Simulation summary

Formula; Symmetry; Case; Method; Remark; Result; observed
monoclinic CrCuBaTe₃; P2₁/m; (010) facet, thickness t = 4.2 Å; PBEsol+SOC; -; CBM depth below vacuum 4.35 eV; -
trigonal Eu₂O₂S; P3̄m1; -; HISS; doubtful; theoretical energy band gap 3.01 eV; -
tetragonal UPS; P4/nmm; Sb substituting for S, Sb doping level: 25%; MS-PBEl; -; "DOS within ~0.4 eV of EF 1.670 states/eV per atom; spin polarisation in the vicinity of the Fermi level 79.34 %; total magnetic moment per cell 8.209 Bohr magnetons; largest local magnetic moment (spin contribution) 2.201 Bohr magnetons"; -
triclinic Bi₂Rh; P1̄; -; r2SCAN; -; "unit cell dimension a 6.902 Å; b lattice parameter 7.110 Å; cell length c 7.129 Å"; a = 6.743, b = 7.03, c = 7.067 Å (295 K, X-ray diffraction, on the paper's own axes)
Y2Ir4GaGe3; P-4m2; neutral Y vacancy, 30-atom cell; r2SCAN; -; DOS within ~0.4 eV of EF 0.430 states/eV per atom; -
tetragonal Au₄Ca₅Ge; P4/mmm; (110) facet, thickness t = 7.5 Å; HISS; -; DOS within ~0.2 eV of EF 0.430 states/eV per atom; -
monoclinic ZnLiNaSe₂; C2/m; (110) facet, thickness t = 7.6 Å; HSE06; -; "mean nearest-neighbour (NN) spacing 2.454 Å; separation of the film's two opposite outermost atomic planes 7.556 Å; closest atom–atom distance 2.219 Å"; -
Hf3GaN2; P63/mmc; P substituting for N, 1 in 16; HSE06; -; energy of substitution 2.79 eV; -
FeCo5Ga2; I4/mmm; Al substituting for Ga, 1 in 8; vdW-DF2; -; "DOS within ~0.4 eV of EF 0.909 states/eV per atom; spin polarisation in the vicinity of the Fermi level -52.65 %; total magnetic moment per cell 35.28 Bohr magnetons; largest local magnetic moment (spin contribution) 2.656 Bohr magnetons"; -
TaZrHfS₆; -; Br substituting for S (next to 1 Hf and 2 Zr) in a sheet, substituted fraction x = 1/18; LDA; doubtful: the cells may differ in a second way, such as a distortion that only some of them made, so their differences needn't come from the stated change; E_vac − EF 5.37 eV; -
orthorhombic Sn₄InSr; Immm; -; r2SCAN; doubtful: it includes the strain energy of another functional's geometry; E_form -0.26 eV atom⁻¹; -
orthorhombic AgLa₂Si₃; Fmmm; neutral La vacancy (next to 2 Ag and 10 Si), cell size N_atoms = 24; HSE06; -; DOS within ~0.4 eV of EF 0.358 states/eV per atom; -
orthorhombic SnPt₃La₂Si₄; C222; Ga substituting for Si (site 2 of 3), substituted fraction x = 1/12; mBEEF; -; DOS within ~0.4 eV of EF 0.322 states/eV per atom; -
MnFe2Co; Pmm2; (110) surface, 10.2 Å film; PBEsol; -; specific surface energy 3.02 J/m^2; -
trigonal SnPb₂STe₂; P3̄m1; (112̄0) facet, thickness t = 8.8 Å; SG4; -; valence band maximum below the vacuum level 4.31 eV; -
monoclinic Ni₃Pt₂Co; Cm; (010) facet, thickness t = 7.9 Å; r2SCAN; -; "DOS within ~0.2 eV of EF 0.800 states/eV per atom; spin polarisation in the vicinity of the Fermi level -67.54 %; largest local magnetic moment (spin contribution) 2.201 Bohr magnetons"; -
Zr2Ni2In; Cmmm; (110) surface, 7.5 Å film; r2SCAN; -; E_vac − EF 3.63 eV; -
tetragonal Rh₂CoZrTi₂; I4mm; -; PBEsol; -; magnetization M 0.02 μB per atom; -
tetragonal Y₂Sb; P4/nmm; (100) facet, thickness t = 6.6 Å; PBEsol; -; E_vac − EF 3.24 eV; -
FePt3Ni4; Immm; (010) surface, 5.6 Å film; r2SCAN+rVV10; doubtful: it includes the strain energy of another functional's geometry; specific surface energy 2.68 J/m^2; -
orthorhombic TiZrMgO₅; Cmc2₁; Sb substituting for Ti, substituted fraction x = 1/6; Hartree-Fock; -; "total magnetic moment per cell 1 Bohr magnetons; largest local magnetic moment (spin contribution) 0.196 Bohr magnetons"; -
orthorhombic CuPt₂W; Cmmm; -; PBEsol; -; DOS within ~0.4 eV of EF 0.489 states/eV per atom; -
trigonal zirconium tungstate; P3̄m1; sheet, layer number N = 1; LDA; -; valence band maximum below the vacuum level 9.06 eV; -
orthorhombic TiZr₂GeO₈; Imm2; -; HSE06; -; theoretical minimum direct energy gap 3.814 eV; -
K2NaCoN6O12; Fm-3; neutral H interstitial, 44-atom cell; r2SCAN+rVV10; -; "total magnetic moment per cell 1 Bohr magnetons; largest local magnetic moment (spin contribution) 0.248 Bohr magnetons"; -
cubic PuGe₃; Pm3̄m; (111) facet, thickness t = 9.7 Å; r2SCAN; "not the ground state; doubtful"; DOS within ~0.2 eV of EF 0.922 states/eV per atom; -
ScRhAu2; I-4m2; -; r2SCAN; -; "unit cell dimension a 4.078 Å; cell length c 8.049 Å; density 13.44 g/cm3; mean nearest-neighbour (NN) spacing 2.865 Å; closest atom–atom distance 2.865 Å"; -
tetragonal AuMgBa₂; P4/mmm; (110) facet, thickness t = 5.7 Å; HSE06; -; E_vac − EF 2.19 eV; -
trigonal Mo₃Ti₃Ge₂Si; P31m; -; HSE06; -; DOS within ~0.4 eV of EF 0.545 states/eV per atom; -
rhombohedral Ni₂RhSc₄; R3̄m; -; OFR2; -; DOS within ~0.4 eV of EF 0.629 states/eV per atom; -
monoclinic PtBa₆As₂; C2/m; (010) facet, thickness t = 9.2 Å; LDA; -; DOS within ~0.2 eV of EF 0.721 states/eV per atom; -
hexagonal RuMoNbC; P6̄m2; -; PBEsol; -; "elastic stiffness constant C33 495.4 GPa; elastic stiffness constant C44 86.28 GPa; VRH Poisson's ratio 0.311; longitudinal wave velocity of the polycrystalline aggregate 6.752 km s⁻¹; isotropic aggregate VS 3.537 km s⁻¹; Debye temperature from elastic wave velocities 500.1 K"; -